rutile GeO2(110) surface [P4_2/mnm, tetragonal] (15.7-Å-thick slab) was studied in PBEsol+D3(BJ) (remark: doubtful: it includes the strain energy of another functional's geometry), where its γ_surf equals 1.41 J/m².
Within hybrid DFT (HSE06), a (11-20)-oriented film of NbN (~7 Å thick) is found to have a theoretical energy gap of 0.00 eV.
Ga substituting for Sn in SnPtS3Se [Pm] (1 in 4) was studied in PBE+D3(BJ), where its lattice constant a equals 5.136 angstrom, its b lattice parameter equals 3.684 angstrom, its unit cell dimension c equals 6.311 angstrom, its average distance from the dopant site to its 6 nearest neighbors equals 2.506 angstrom and its atomic volume change ΔΩ/Ω0 equals -4.371 %.
Within WC, BaPbZr2O6 [P4/mmm, tetragonal] is found to have a theoretical energy gap of 3.39 eV.
Within SCAN, the (11-20) surface of GaAl4P5 [R3m] (3.9 Å film) is found to have an ionization energy of 6.22 eV.
HfO2(001) surface [Pbca, orthorhombic] (10.1-Å-thick slab) was studied in DFT-PBE (remark: doubtful: it includes the strain energy of another functional's geometry), where its γ_surf equals 1.59 J/m².
BN [P-6m2, hexagonal] was studied in rev-vdW-DF2, where its theoretical minimum direct energy gap equals 4.458 eV. As measured, BN (hexagonal layered, P63/mmc) has a smallest direct gap of 6.36 eV (film, 300 K, photocurrent excitation spectroscopy).
Within AM05, a neutral Al vacancy (VAl) (site 2 of 4) in CdZnAl4O8 [Cm, monoclinic] (28-atom host supercell) is found to have a theoretical largest eigenvalue gap in the neighborhood of the Fermi level of 2.069 eV and a theoretical occupied-unoccupied gap of 0.000 eV.